First-principles data

Crystal	Symmetry	Case	Theory	Remark	Result	experimental value
Ga2AlN3	I-4m2	Ge substituting for N (next to 4 Ga), 1 in 15	DFT-PBEsol	-	total spin moment per cell 0.998 Bohr magnetons; max. atomic spin moment m_s 0.245 Bohr magnetons	-
Ba2InBi	Amm2	(010) surface, 5.3 Å film	DFT-PBE	-	N(E) within ~0.2 eV of E_F 1.575 states/eV per atom	-
InAlN2	P3m1	(11-20) surface, 8.3 Å film	DFT-PBE	-	mean NN distance 1.933 angstrom; slab thickness between the outermost nuclei 7.064 angstrom; shortest nearest-neighbor distance 1.823 angstrom	-
MgO2Zn	Pmn2_1, orthorhombic	neutral Zn vacancy, under +0.8% of biaxial strain in the (001) plane ({0001} on the underlying hexagonal axes), 32-atom cell, from the pure elements	PBEsol+D3(BJ)	-	formation energy E_f 6.51 eV	-
HfSn2	P6222	(0001) surface, 12.8 Å film	DFT-PBEsol	-	N(E) within ~0.2 eV of E_F 0.616 states/eV per atom	-
Se2Te2TiZr	-	atomically thin sheet	DFT-PBE	doubtful	E_vac − E_F 4.93 eV	-
(110) IrNbTa2 surface	Fm-3m, cubic	6.8 Å film	DFT-PBEsol	-	N(E) within ~0.2 eV of E_F 0.989 states/eV per atom	-
O4SnZn3	Cm, monoclinic	-	DFT-PBEsol	-	calculated bandgap 0.91 eV	-
rock-salt magnesium sulphide	Fm-3m, cubic	Se dopant on a S site, 1 in 27	MS2	-	calculated largest spacing between adjacent energy levels near the Fermi level 3.255 eV; calculated energy gap between occupied and unoccupied states 3.255 eV	-
(010) GeNi2Si surface	Pmc2_1, orthorhombic	11.3 Å film	DFT-PBE	-	N(E) within ~0.2 eV of E_F 0.516 states/eV per atom	-
Mo2NiPt4Si5	Pm, monoclinic	Ge dopant on a Si site (site 5 of 5), 1 in 10	DFT-r2SCAN	-	length of lattice vector a 5.485 angstrom; b-axis lattice constant 3.430 angstrom; lattice parameter c 9.410 angstrom; average of the 8 shortest interatomic distances from the doping site 2.620 angstrom; change in cell volume per atom 0.589 %	-
(11-20) ClFHNa surface	R3m, rhombohedral	4.1 Å film	PBE0@PBE	-	E_vac − E_CBM 1.54 eV	-
2H-indium(III) arsenide	-	-	DFT-HSE06	-	calculated direct gap E_g,dir 0.473 eV	InAs (wurtzite, P63mc): band gap 0.44 eV (nanostructure, 300 K, polarized photocurrent spectroscopy)
Si (elemental silicon)	-	(001) slab, 4.1 Å film, hydrogen-capped	DFT-PBEsol	-	calculated direct gap E_g,dir 2.408 eV	bulk Si (diamond, Fd-3m): smallest direct gap 3.3 eV (300 K)
Ag6KLiSe4	Cm, monoclinic	-	DFT-PBEsol	-	atomic volume 22.4 Å3/atom	-
Ni2Ge (dinickel germanide)	P6_3/mmc, hexagonal	(11-20) slab, 4.0 Å film	DFT-PBEsol	-	mean NN distance 2.417 angstrom; slab thickness between the outermost nuclei 2.229 angstrom; shortest nearest-neighbor distance 2.390 angstrom	-
Be2Co4GaGe	R-3m	(11-20) surface, 9.6 Å film	DFT-PBEsol	-	surface energy per unit area 2.40 J/m2	-
AlBGaInP4	Cm, monoclinic	-	DFT-r2SCAN	doubtful: it includes the strain energy of another functional's geometry	ΔH_f -0.31 eV/atom	-
C4Si3W	P3m1, trigonal	-	PET-MAD-S 1.6 (machine-learned potential)	-	Hill shear modulus 134.8 GPa; Hill-averaged Young's modulus 336.7 GPa; C11 427.0 GPa; C12 130.5 GPa; C13 100.8 GPa; C33 493.9 GPa	-
MgGa2GeN4	Pmm2	In substituting for Ge, under +2% of biaxial strain in the (001) plane (on the ordered crystal's own axes), 1 in 4	DFT-PBEsol	-	length of lattice vector a 3.248 angstrom; b-axis lattice constant 6.614 angstrom; lattice parameter c 4.495 angstrom; average of the 4 shortest interatomic distances from the doping site 2.123 angstrom; change in cell volume per atom 2.182 %	-
(10-10) AlGa5N6 surface	P31m, trigonal	14.3 Å film	PBEsol+D3(BJ)	doubtful: it includes the strain energy of another functional's geometry	surface energy per unit area 2.37 J/m2	-
(11-20) Al2NP surface	P3m1, trigonal	5.2 Å film	DFT-PBE	-	ionization potential (IP) 5.38 eV	-
As4S3Se3	Cm, monoclinic	atomically thin sheet, 1 layer	PBE+D3(BJ)	-	calculated direct gap E_g,dir 0.980 eV	-
(100) tetragonal caesium superoxide surface	-	6.7 Å film	DFT-PBE	-	mean NN distance 1.896 angstrom; slab thickness between the outermost nuclei 4.346 angstrom; shortest nearest-neighbor distance 1.316 angstrom	-
(11-20) BaNa9 surface	P-6m2, hexagonal	7.8 Å film	DFT-PBE	-	N(E) within ~0.2 eV of E_F 0.663 states/eV per atom	-
Al2Ga3InN6	R3, rhombohedral	-	DFT-PBEsol	-	calculated largest spacing between adjacent energy levels near the Fermi level 1.985 eV; calculated energy gap between occupied and unoccupied states 1.985 eV	-
(11-20) CCrMoN surface	P-6m2, hexagonal	5.5 Å film	DFT-r2SCAN	doubtful	E_vac − E_F 4.16 eV	-
(11-20) Al2AsEuGa surface	P3m1, trigonal	4.2 Å film	DFT-PBEsol	-	surface energy per unit area 0.84 J/m2	-
orthorhombic tridymite (silicon dioxide)	C222_1, orthorhombic	(110) slab, 4.4 Å film	DFT-PBE	-	calculated bandgap 5.37 eV	bulk SiO2 (amorphous, fused silica): band gap 9.0 eV (298 K)
rock-salt SrO	Fm-3m	(110) surface, 3.6 Å film	DFT-HSE06	-	ionization potential (IP) 4.04 eV	-
GeSn	P3m1, trigonal	-	DFT-PBEsol	-	length of lattice vector a 4.316 angstrom; lattice parameter c 10.67 angstrom; ρ 5.538 g/cm^3; mean NN distance 2.594 angstrom; shortest distance between non-H atoms 2.471 angstrom	-
O6Se2Si	P2_1/c, monoclinic	-	DFT (LDA)	-	minimum optical phonon frequency ω_min at the Γ point (imaginary modes negative) 85.19 cm-1	-